Computed values

## PtRu3 [No. 44]
RPBE results
density of states within about 0.2 eV of the Fermi energy: 1.109 states/eV per atom
average electron speed at the Fermi level: 3.815 10⁵ m/s

## brookite TiO2 [Pbca], -4.5% biaxial strain in the (001) plane
PBE results
remark: doubtful
energy relative to the unstrained structure: 44.59 meV per atom

## GaIn3N4 [No. 8]
PBE results
lowest Γ-point phonon frequency excluding acoustic modes (imaginary reported as negative): 86.92 cm-1

## Al2InSc3N6 [No. 8]
HSEsol results
calculated direct gap E_g,dir: 2.276 eV

## MnNaP [No. 129], biaxially strained by -1.5% in the (100) plane
PBE results
calculated band gap E_g: 0.00 eV

## HfSSe [No. 156], biaxially strained by +3% in the (0001) plane
rev-vdW-DF2 results
lowest Γ-point phonon frequency excluding acoustic modes (imaginary reported as negative): 103.8 cm-1

## CaLiSb [No. 129], +3% biaxial strain in (001), no Poisson relaxation
WC results
lowest Γ-point phonon frequency excluding acoustic modes (imaginary reported as negative): 75.46 cm-1

## MgAl [R-3m], -3% uniaxial strain along [1-100]
PBEsol results
remark: without LO-TO splitting
top zone-centre optical mode: 305 cm-1

## Al2GaB3N6 [No. 156], at p = 4 GPa
r²SCAN+rVV10 results
volume change: -2.247 %

## β-tin Si [No. 141]
PBE results
remark: without LO-TO splitting
top zone-centre optical mode: 327 cm-1
measured: Si (diamond cubic, Fd-3m): highest zone-centre phonon = 520 cm⁻¹ (single crystal, micro-Raman)

## WHfYbO6 [No. 99]
PBEsol results
remark: doubtful
average distance from each atom to its closest neighbor: 1.980 Å

## CaS [Fm-3m], on the lattice of CaSe
GW (G0W0 from PBE) results
calculated direct gap E_g,dir: 4.707 eV
measured: unstrained CaS (NaCl structure, Fm-3m): smallest direct gap = 5.34 eV (2 K, at X)

## TaFeO4 [No. 22]
HSE06 results
largest local spin magnetic moment μ_spin: 4.156 μB
measured: TaFeO4 (P42/mnm): ordered moment = 2.96 μB (for Fe, 77 K)

## MgPb4Se3Te2 [No. 160]
PW91 results
effective mass of electrons: 0.21 mₑ

## SiGe [No. 187], [11-20] axis strained uniaxially by -0.8%
GFN1-xTB (tight binding) results
energy relative to the unstrained structure: 0.543 meV per atom
uniaxial stress (+ tensile, − compressive): -0.942 GPa

## ZrWSe5 [I4mm]
PET-OMat-S (machine-learned potential) results
E_f: -0.26 eV/atom

## SiGeC2 [No. 187], biaxially strained by -0.75% in the (10-10) plane
rev-vdW-DF2 results
remark: without LO-TO splitting
top zone-centre optical mode: 921 cm-1

## RuPd3 [No. 221]
PBEsol results
remark: doubtful
density of states within about 0.2 eV of the Fermi energy: 1.516 states/eV per atom
average electron speed at the Fermi level: 3.137 10⁵ m/s

## Si2GeSn [No. 115], +2% biaxial strain in (001), no Poisson relaxation
GFN1-xTB (tight binding) results
energy relative to the unstrained structure: 9.648 meV per atom
avg. in-plane stress (+ = tension): 2.929 GPa

## HfSi2O6 [No. 21], +3.6% [100]/[001] shear strain
PBE results
remark: doubtful
orientationally averaged effective hole mass (harmonic average): 1.978 mₑ

## PbCuCoFe [No. 216]
WC results
calculated band gap E_g: 0.00 eV

## LuPtCd2 [P4/mmm], on the lattice of LuPtIn2
PBE results
density of states within about 0.2 eV of the Fermi energy: 0.571 states/eV per atom
average electron speed at the Fermi level: 6.059 10⁵ m/s

## Sr2HgP2 [Ibam]
PBE results
E_f: -0.77 eV/atom

## CdNiPd2 [No. 25], ferromagnetic order
TPSS results
total magnetic moment per atom: 0.09 μB per atom

## Mo3WN4 [No. 10], biaxially strained by -1.2% in the (010) plane
r²SCAN results
a: 4.866 Å
b-axis lattice constant: 2.874 Å
lattice constant c: 5.628 Å
calculated density: 11.13 g/cc
average distance from each atom to its closest neighbor: 2.153 Å
shortest Mo–X distance (X in the first shell): 2.151 Å

## NiPd2MoGe2 [No. 115], biaxially strained by -2.4% in the (100) plane
PBEsol results
avg. in-plane stress (+ = tension): -2.885 GPa

## minrecordite ZnCaC2O6
GW (G0W0 from PBEsol) results
calculated direct gap E_g,dir: 7.856 eV

## WTiSSe3 [P3m1]
PBE+D3(BJ) results
calculated density: 7.034 g/cc
average distance from each atom to its closest neighbor: 2.498 Å
a: 3.322 Å
lattice constant c: 12.37 Å
mean distance between the titanium site and the 6 closest atoms: 2.481 Å

## In2TeSe, 2D sheet
HSE06 results
remark: doubtful
IP: 5.90 eV

## AlAgCoTi [No. 99], biaxially strained by -2.4% in the (001) plane
WC results
remark: doubtful
average electron speed at the Fermi level: 2.491 10⁵ m/s

## GaTe, 2D sheet
PBEsol results
calculated direct gap E_g,dir: 1.586 eV

## MoVN2 [No. 164]
LDA results
volume per atom: 9.0 A^3/atom